DFT results

PBEsol gives the (101) surface plane of AmOCl (P4/nmm) (film thickness 13.6 Å) an average nearest-neighbor distance ⟨d_NN⟩ of 2.465 angstrom, an extent of the slab's atomic coordinates along the surface normal of 14.32 angstrom and a closest atom–atom distance of 2.155 angstrom.
rVV10 predicts that ZrSnS2Se2 (C2/m) has a DOS near E_F (about ±0.2 eV) of 0.245 states/eV per atom, a Voigt–Reuss–Hill shear modulus of 17.10 GPa, a polycrystalline Young's modulus (Hill) of 44.10 GPa and a Hill-averaged Poisson ratio of 0.289.
GAM gives the (101) surface of Sc4Zn (I4/mmm) (12.7 Å film) an electron work function of 3.09 eV.
HSE06 predicts that B-site Al in LaBS3 (C2/m) (1-in-8 replacement) has a computed largest energy gap near the Fermi level of 2.803 eV and a computed energy gap between occupied and unoccupied states of 2.803 eV. When undoped LaBS3 (Pna21) is measured, the band gap is 3.18 eV.
HSE06 predicts that a neutral Sc antisite on the Ag site in Sc4Pt2PdAg (R-3m) (32 atoms per supercell, pure elements as reference) (remark: doubtful: it includes the strain energy of another functional's geometry) has a formation energy E_f of 1.29 eV.
revTPSS predicts that V3Ir5 (Amm2) (remark: doubtful: it includes the strain energy of another functional's geometry) has a formation energy per atom of -0.49 eV per atom.
r2SCAN predicts that CaMoO4 (P4/nbm) has a volume per atom of 12.9 A^3/atom. In the lab, CaMoO4 (I41/a) shows a volume of 12.98 Å³/atom (diffraction).
r²SCAN+rVV10 predicts that Mg-site Sb in Mg2AgInS4 (I-42m) (1-in-10 replacement) has an energy of substitution of 5.21 eV.
PET-OMat-S (machine-learned potential) predicts that YNi4Sn6 (I-42m) has a formation energy per atom of -0.29 eV per atom.
r2SCAN predicts that Mg-site Pb in MgZr2In (P4/mmm) (1-in-8 replacement) has a DOS near E_F (about ±0.4 eV) of 0.757 states/eV per atom.
rVV10 predicts that a neutral Nb vacancy (site 1 of 2) in TaNb2WSe8 (Pmm2) (48-atom cell) (remark: doubtful: this method may have relaxed the cell to another structure than the given one) has a DOS near E_F (about ±0.4 eV) of 0.581 states/eV per atom.
r2SCAN predicts that a neutral Pd vacancy in Co3PdNi3 (R3) (28-atom cell) has an average outward movement of the atoms coordinating the defect site of -0.082 angstrom and a maximum host-atom displacement of 0.110 angstrom.
r2SCAN gives B2 NiMn (Pm-3m) a DOS near E_F (about ±0.4 eV) of 0.492 states/eV per atom, a spin polarisation of the electronic states near the Fermi level of -37.13 % and a largest atomic spin magnetic moment of 3.855 Bohr magnetons.
PBEsol predicts that orthorhombic perovskite YGaO3 has a hole effective mass (harmonic mean over directions) of 1.131 m0.
PBEsol gives HfIrSn (Pnma) a formation energy per atom of -0.56 eV per atom.
r2SCAN gives the (100) surface of WMo2Ge6 (Fmmm) (4.7 Å film) a computed energy gap of 0.00 eV.
LAK predicts that a neutral vacancy on the Mg sublattice (next to 3 S and 1 Se) in MgCdSSe (Cm) (calculated in a cell of 36 atoms) has a total magnetic moment per cell of 2 Bohr magnetons and a largest atomic spin magnetic moment of 0.497 Bohr magnetons.
PET-MAD-S 1.6 (machine-learned potential) gives the (0001) surface plane of Mn (P6_3/mmc) (film thickness 5.9 Å) a γ_surf of 3.21 J/m².
LDA (VWN) predicts that an ultrathin sheet of PtTe2 (P6_3mc) (4 ML) has a DOS near E_F (about ±0.2 eV) of 0.330 states/eV per atom.
r²SCAN+rVV10 gives CrF5 (Pbcm) a c lattice constant of 5.498 angstrom. Experimentally, it has a = 7.829, b = 7.534, c = 5.518 Å (on the paper's own axes).
vdW-DF-C09 gives Hg-site Pb in cinnabar-type HgSe (1-in-12 replacement) (remark: doubtful: it includes the strain energy of another functional's geometry) an energy of substitution of -0.58 eV.
rSCAN gives Ge-site Si (8-fold site) in Ca5Ge3 (I4/mcm) (1-in-12 replacement) a DOS near E_F (about ±0.4 eV) of 0.486 states/eV per atom.
PBEsol gives Li2BrI (I-42d) a Debye temperature derived from elastic moduli of 141.8 K.
PBEsol gives the (100) surface of Al5AsSb4 (Imm2) (4.3 Å film) an ionization potential of 5.26 eV.
HISS gives a (100) surface slab of Co3PtNi2 (about 11 Å thick, orientation given in the ordered crystal's axes, with copper in place of the outermost nickel) (remark: doubtful: the cells may be in different spin or electronic states, so their differences needn't come from the stated change) a net magnetization of 1.32 Bohr magnetons per atom.
PBEsol gives S-site P (site 2 of 2) in a sheet of Sn3S5Se (1-in-20 replacement) an energy of substitution of 2.38 eV.
N12-SX gives an ultrathin sheet of YHSe2 (P2_1/m) (1-layer slab) a computed energy gap of 2.77 eV.
PET-OMAD-S (machine-learned potential) gives a neutral Sc antisite on the Cu site (site 3 of 3) in MgSc6Cu5 (Cmmm) (36 atoms per supercell, pure elements as reference) a formation energy E_f of 1.43 eV.
HSEsol predicts that a neutral vacancy on the vanadium sublattice (site 1 of 2) in V4C2PS (P-6m2) (calculated in a cell of 32 atoms) has a DOS near E_F (about ±0.4 eV) of 0.359 states/eV per atom.
vdW-DF2 gives Cs-site Ba in Cs2TaBr2I4 (C2/m) (1-in-8 replacement) a DOS near E_F (about ±0.4 eV) of 0.785 states/eV per atom.
HSE06 gives Pt-site Cu in BaPtGe3 (I4mm) (1-in-5 replacement) a DOS near E_F (about ±0.4 eV) of 0.282 states/eV per atom.
HSE06 predicts that ramsdellite TiO2 has a computed energy gap of 4.07 eV. In experiments on TiO2 (phase not stated), the band gap is 3.2 eV.